CHLiO2 (C2/c): theory against experiment

Volume
- experiment: 12.03 Å³/atom (121 K, diffraction)
- experiment: 12.04 Å³/atom (300 K, diffraction)
- calculated, r²SCAN+rVV10: 11.6 Å³/atom